According to optB86b-vdW, Ca5NbO6 [C2/m] (+2.4% uniaxial strain along [100]) has a calculated band gap of 0.00 eV.
At the HSE06 level, magnesium lutetium arsenide (Mg₂LuAs₂) [P3̄m1, trigonal] (on the lattice of Mg2LaAs2) shows a calculated band gap of 0.00 eV.
At the HSE06 level, barium strontium oxide (BaSr₃O₄) [Pm3̄m, cubic] (+2% biaxial strain in the (001) plane) shows a calculated band gap of 3.76 eV.
At the HSE06 level, rubidium lithium magnesium selenide (RbLiMgSe₂) [I4̄m2, tetragonal] shows a calculated band gap of 3.48 eV.
According to HSE06, GaAl₃As₂BiSb [Cm, monoclinic] has a calculated band gap of 0.69 eV.
Measurements on Ga2Te5 (I4/m) find a smallest direct gap of 1.36 eV (film, optical absorption corrected for scattering). According to TASK, digallium pentatelluride [I4/m, tetragonal] (+1.5% uniaxial strain along [100]) has a calculated band gap of 1.75 eV.
According to HSE06, K₆Au₂Se₃S [R3, rhombohedral] has a calculated band gap of 3.16 eV.
According to evGW0@r2SCAN, barium strontium oxide (Ba₃SrO₄) [Pm3̄m, cubic] has a calculated band gap of 3.60 eV.